First-principles data

formula; space group; system; functional; result; measured
In₃GaAl₂Sb₅P; Cm; -; DFT (r2SCAN); "hole mass (harmonic mean over directions) 0.115 m_e; median energy of the optical transitions 3.464 eV"; -
KTaF6; P42/mcm; -; DFT (r2SCAN); "shear modulus (Hill average) 3.92 GPa; Young's modulus (Hill average) 11.11 GPa; elastic constant C11 31.69 GPa; elastic constant C12 21.62 GPa; elastic constant C13 16.35 GPa"; -
hafnia; P3₁21; -; HSEsol; calculated smallest direct gap 6.109 eV; HfO2 (phase not stated): smallest direct gap = 5.9 eV
delafossite CuScO2; R-3m; -; PBEsol+U; volume 12.6 Å³/atom; volume = 12.75 Å³/atom (diffraction)
Ge3C2; I-4m2; at 6 GPa; MS-B86bl; calculated band gap 0.00 eV; -
fluorite titania; Fm3̄m; -; vdW-DF2; volume 9.9 Å³/atom; TiO2 (P42/mnm): volume = 10.41 Å³/atom (diffraction)
C2H9N4O4Bi; Cc; -; r²SCAN+rVV10; hole mass (harmonic mean over directions) 3.018 m_e; -
Zr3Ru3Si2Ge; P-6; -; DFT-PBEsol; "density of states within about 0.4 eV of the Fermi level 0.499 states/eV per atom; energy relative to the P-62m order with 50% unlike pairs -53.14 meV/atom"; -